First-principles data

Ba5CaMg4 (P4/mmm, tetragonal), (101) surface, 12.6 Å film | r²SCAN+SOC | work function φ: 2.67 eV
La2PdNi3Ga4 (P-4m2, tetragonal) | r2SCAN meta-GGA | lattice constant a: 4.272 Å | c: 9.790 Å
bixbyite indium oxide (Ia-3, cubic), indium-site yttrium (Y(In)) (site 2 of 2), 1 in 16 | DD-RSH-CAM | calculated maximum bandgap in the neighbourhood of the Fermi energy: 3.851 eV | calculated HOMO-LUMO gap: 3.851 eV [experiment: undoped In2O3 (Ia-3): band gap 2.93 eV (single crystal, photoelectron spectroscopy)]
Ba2LiCuAs2 (Amm2, orthorhombic) | DFT (PBEsol) | mean atomic volume: 29.6 A^3/atom
Cs4KH5, (11-20) film, about 9 Å thick (on the ordered crystal's own axes), with Tl for the outermost Cs | PBEsol+D3(BJ) | E_vac − E_VBM: 3.76 eV
ScInS2 (R-3m, rhombohedral), indium-site lead (Pb(In)), 1 in 7 | HSE06 hybrid DFT | calculated HOMO-LUMO gap: 0.000 eV
Zr7Te (Fm-3m) | HSE06 hybrid DFT | electronic DOS in a window of about ±0.4 eV centered on the Fermi energy: 0.939 states/eV per atom
GdTlS2 (R-3m, rhombohedral), neutral thallium interstitial (Tl(i)), 28-atom cell | r2SCAN meta-GGA | total magnetic moment per cell: 48 Bohr magnetons | largest local spin magnetic moment μ_spin: 6.982 Bohr magnetons
YbPdCu4 (F-43m, cubic), ytterbium-site calcium (Ca(Yb)), 1 in 4 | SOGGA11 | electronic DOS in a window of about ±0.4 eV centered on the Fermi energy: 0.324 states/eV per atom
BaSi2 (P6/mmm) | HSE06 hybrid DFT | electronic DOS in a window of about ±0.4 eV centered on the Fermi energy: 0.468 states/eV per atom
RuAg2S2F4 (C2/m, monoclinic) | rev-vdW-DF2 | average distance from S to the nearest atom: 2.306 Å
Ni4AlGe (Pmc21, orthorhombic), aluminum-site thallium (Tl(Al)), 1 in 4 | DFT (PBEsol) | electronic DOS in a window of about ±0.4 eV centered on the Fermi energy: 0.554 states/eV per atom
In5N3P2 (R3m, rhombohedral), (11-20) surface, 3.7 Å film | DFT (PBEsol) | specific surface energy: 0.60 J/m²
Cd2Hg3S3Se2 (Imm2, orthorhombic), selenium-site antimony (Sb(Se)) (site 2 of 2), 1 in 6 | r²SCAN+rVV10 | total magnetic moment per cell: 0.909 Bohr magnetons | largest local spin magnetic moment μ_spin: 0.220 Bohr magnetons
NbW8 (I4/mmm, tetragonal), (100) surface, 19.0 Å film | r2SCAN meta-GGA | average nearest-neighbor distance ⟨dNN⟩: 2.694 Å | film thickness (nucleus to nucleus): 17.46 Å | shortest interatomic distance: 2.533 Å
ZrTiSi2O8 (I-4m2) | r2SCAN meta-GGA | median of the energy distribution of optical transitions: 8.023 eV
LaCoAs2 (P4/nmm, tetragonal) | PET-OMat-S (machine-learned potential) (remark: without LO-TO splitting) | highest Γ-point phonon frequency: 256 cm^-1
Zr4NiBi2 (I4/mcm, tetragonal) | MACE-MPA-0 (machine-learned potential) | GH: 34.05 GPa | isotropic Young's modulus in the Voigt–Reuss–Hill (VRH) scheme: 87.62 GPa | elastic modulus C11: 107.3 GPa | elastic modulus C12: 40.57 GPa | elastic modulus C13: 44.25 GPa | elastic modulus C33: 151.2 GPa
PtPd4Se8 (R-3m, rhombohedral), palladium-site molybdenum (Mo(Pd)) (site 1 of 2), 6.25% Mo | r2SCAN meta-GGA | lattice constant a: 7.413 Å | c: 18.23 Å | atomic volume change ΔΩ/Ω0: 0.395 %
Sc2FePt (P4/mmm), (110) surface, 9.0 Å film | PBEsol+SOC | electronic DOS in a window of about ±0.2 eV centered on the Fermi energy: 0.998 states/eV per atom | largest local spin magnetic moment μ_spin: 2.239 Bohr magnetons | magnitude of the largest atomic orbital magnetic moment: 0.110 Bohr magnetons
SrCo5P2 (Immm, orthorhombic) | r2SCAN meta-GGA | electronic DOS in a window of about ±0.4 eV centered on the Fermi energy: 1.060 states/eV per atom | GH: 89.46 GPa | isotropic Young's modulus in the Voigt–Reuss–Hill (VRH) scheme: 224.7 GPa | polycrystalline Poisson's ratio ν (Hill average): 0.256 | longitudinal wave speed cL in a polycrystal: 6.189 km/s | aggregate shear-wave velocity VS: 3.546 km/s
La2IrAu3Al4 (C222, orthorhombic), gold-site gallium (Ga(Au)) (4-fold site), 1 in 9 | SOGGA (remark: doubtful: the average over energy may be far from the value at the Fermi level itself, and can even change the other way) | electronic DOS in a window of about ±0.4 eV centered on the Fermi energy: 0.563 states/eV per atom
GaAl3As3Sb (P3m1, trigonal), (11-20) surface, 4.1 Å film | MS-PBEl | E_vac − E_VBM: 5.59 eV
Mo2AlN (P63/mmc, hexagonal), nitrogen-site phosphorus (P(N)), 12.5% P | r2SCAN meta-GGA | electronic DOS in a window of about ±0.4 eV centered on the Fermi energy: 0.655 states/eV per atom
FeCo3Ni3 (P63/m, hexagonal) | HSE06 hybrid DFT (remark: doubtful: it includes the strain energy of another functional's geometry) | E_form: -0.12 eV/atom
Sr3Ni4Sb4 (I-42m), Ca substituting for Sr, 1 in 9 | DFT-LDA (remark: doubtful: it includes the strain energy of another functional's geometry) | ΔE_sub: -0.06 eV
trigonal Na3InCl6 (P-31c), Te substituting for Cl, 1 in 24 | HISS | calculated HOMO-LUMO gap: 1.974 eV | total magnetic moment per cell: 1 Bohr magnetons | largest local spin magnetic moment μ_spin: 0.567 Bohr magnetons
HfZrRuRh (F-43m, cubic), (110) surface, 6.9 Å film | optB88-vdW | work function φ: 4.53 eV
Rh2NiZn3 (P-3m1, trigonal), (10-10) surface, 7.2 Å film | DFT (PBEsol) | calculated bandgap: 0.00 eV
Ag2AsSe3 (Imm2, orthorhombic), (010) surface, 12.0 Å film | r2SCAN meta-GGA | average nearest-neighbor distance ⟨dNN⟩: 2.467 Å | film thickness (nucleus to nucleus): 9.983 Å | shortest interatomic distance: 2.336 Å
ScRh4 (I4/m, tetragonal), (110) surface, 8.6 Å film | rev-vdW-DF2 (remark: doubtful: it includes the strain energy of another functional's geometry) | specific surface energy: 2.82 J/m²
D019 Ni3In, nickel-site silver (Ag(Ni)), 8.33% Ag | DFT-LDA (remark: doubtful) | total magnetic moment per cell: 0.004 Bohr magnetons